Calculated properties

InH2F in No. 123; r2SCAN meta-GGA (remark: without LO-TO splitting); highest-frequency Γ mode without LO–TO splitting: 1685 cm⁻¹
ScLaBiTiO6 in No. 146; CHGNet 0.3.0 (machine-learned potential) (remark: without LO-TO splitting); highest-frequency Γ mode without LO–TO splitting: 513 cm⁻¹
CdZnF4 in No. 65, external pressure of 6 GPa; PBEsol+D3 (remark: without LO-TO splitting); highest-frequency Γ mode without LO–TO splitting: 548 cm⁻¹
YTlO3 in No. 155; DFT (PBE) (remark: without LO-TO splitting); highest-frequency Γ mode without LO–TO splitting: 528 cm⁻¹
molybdenum disulphide, freestanding sheet, +2% in-plane biaxial strain; REBO (force field) (remark: without LO-TO splitting); highest-frequency Γ mode without LO–TO splitting: 497 cm⁻¹
NiSc in No. 221, under biaxial strain of +1.5% in the (001) plane; MACE-MPA-0 (machine-learned potential) (remark: without LO-TO splitting); highest-frequency Γ mode without LO–TO splitting: 165 cm⁻¹
LiTl2InF6 in No. 225, +2% axial strain along [001] at fixed cross-section; DFT (PBE) (remark: without LO-TO splitting); highest-frequency Γ mode without LO–TO splitting: 445 cm⁻¹
Ca2TiSnO6 in No. 123, same cell size and shape as Pb2TiSnO6; DFT (PBE) (remark: without LO-TO splitting); highest-frequency Γ mode without LO–TO splitting: 718 cm⁻¹
Ti2Ga6C in No. 225; DFT (PBEsol) (remark: without LO-TO splitting); highest-frequency Γ mode without LO–TO splitting: 307 cm⁻¹
BeZnS2 in No. 156; optB88-vdW (remark: doubtful; without LO-TO splitting); highest-frequency Γ mode without LO–TO splitting: 628 cm⁻¹
hcp magnesium metal; LAK (remark: without LO-TO splitting); highest-frequency Γ mode without LO–TO splitting: 271 cm⁻¹ [experiment: highest zone-centre phonon = 7.23 THz, or 241 cm⁻¹ (hcp, 290 K, Γ3+ mode, from force-constant fit to measured phonon data)]
CsCl-type TiRu, under biaxial strain of -1.6% in the (001) plane; DFT (PBE) (remark: without LO-TO splitting); highest-frequency Γ mode without LO–TO splitting: 232 cm⁻¹
LaAu in No. 63, external pressure of 2 GPa; DFT (PBEsol) (remark: without LO-TO splitting); highest-frequency Γ mode without LO–TO splitting: 128 cm⁻¹
SrZrO2I2 in No. 99; PBE+D3(BJ) (remark: without LO-TO splitting); highest-frequency Γ mode without LO–TO splitting: 490 cm⁻¹
SiGe5 in No. 119, external pressure of 4.5 GPa; r2SCAN meta-GGA (remark: without LO-TO splitting); highest-frequency Γ mode without LO–TO splitting: 424 cm⁻¹
ZrTi3Si4 in No. 25; PET-OMat-S (machine-learned potential) (remark: without LO-TO splitting); highest-frequency Γ mode without LO–TO splitting: 386 cm⁻¹
Ge5S4Se in No. 71; MACE-MPA-0 (machine-learned potential) (remark: without LO-TO splitting); highest-frequency Γ mode without LO–TO splitting: 237 cm⁻¹
α-lead monoxide in No. 129; rev-vdW-DF2 (remark: without LO-TO splitting); highest-frequency Γ mode without LO–TO splitting: 396 cm⁻¹
CuGaS2 in P63/mmc; DFT (PBEsol) (remark: without LO-TO splitting); highest-frequency Γ mode without LO–TO splitting: 460 cm⁻¹ [experiment: CuGaS2 (chalcopyrite, I-42d): highest zone-centre phonon = 372 cm⁻¹ (Raman spectroscopy)]
ilmenite-type zinc metastannate, under biaxial strain of +1.5% in the (0001) plane; DFT (PBEsol) (remark: without LO-TO splitting); highest-frequency Γ mode without LO–TO splitting: 589 cm⁻¹
Si5GeP8 in No. 6; PET-OMat-S (machine-learned potential) (remark: without LO-TO splitting); highest-frequency Γ mode without LO–TO splitting: 532 cm⁻¹
Sn5Si2C3 in Cm; PET-MAD-S 1.6 (machine-learned potential) (remark: doubtful: it relaxed to a cell whose proportions differ from the given one's by over 8%; without LO-TO splitting); highest-frequency Γ mode without LO–TO splitting: 1133 cm⁻¹
PtPd2CoSi4 in Pm; MACE-MPA-0 (machine-learned potential) (remark: without LO-TO splitting); highest-frequency Γ mode without LO–TO splitting: 374 cm⁻¹
lanthanum lutetium oxide in No. 156, under biaxial strain of -0.8% in the (0001) plane; DFT (PBEsol) (remark: without LO-TO splitting); highest-frequency Γ mode without LO–TO splitting: 526 cm⁻¹
CsRbPb2Br6 in No. 123; SevenNet-0 (machine-learned potential) (remark: without LO-TO splitting); highest-frequency Γ mode without LO–TO splitting: 154 cm⁻¹
Mn6FePd in No. 200; PET-OMat-S (machine-learned potential) (remark: not the ground state; without LO-TO splitting); highest-frequency Γ mode without LO–TO splitting: 270 cm⁻¹
ScCu2InO4 in No. 12, ε_[001] = +1%, uniaxial; DFT (PBEsol) (remark: without LO-TO splitting); highest-frequency Γ mode without LO–TO splitting: 675 cm⁻¹
L12 AuAg3, same cell size and shape as MgAg3; CHGNet 0.3.0 (machine-learned potential) (remark: without LO-TO splitting); highest-frequency Γ mode without LO–TO splitting: 111 cm⁻¹
wurtzite copper(I) hydride, under biaxial strain of -1% in the (10-10) plane; CHGNet 0.3.0 (machine-learned potential) (remark: without LO-TO splitting); highest-frequency Γ mode without LO–TO splitting: 1106 cm⁻¹
CdBe4S4Te in R3m; PET-OMat-S (machine-learned potential) (remark: without LO-TO splitting); highest-frequency Γ mode without LO–TO splitting: 612 cm⁻¹
tetragonal SrTiO3 in I4/mcm, +2% uniaxial strain along [001]; r2SCAN meta-GGA (remark: without LO-TO splitting); highest-frequency Γ mode without LO–TO splitting: 821 cm⁻¹ [experiment: unstrained SrTiO3 (cubic perovskite, Pm-3m): highest zone-centre phonon = 546 cm⁻¹ (earlier experimental reports)]
SnGeO4 in No. 65, ε_[100] = +1.6%, uniaxial; PET-MAD-S 1.6+D3(BJ) (machine-learned potential) (remark: without LO-TO splitting); highest-frequency Γ mode without LO–TO splitting: 799 cm⁻¹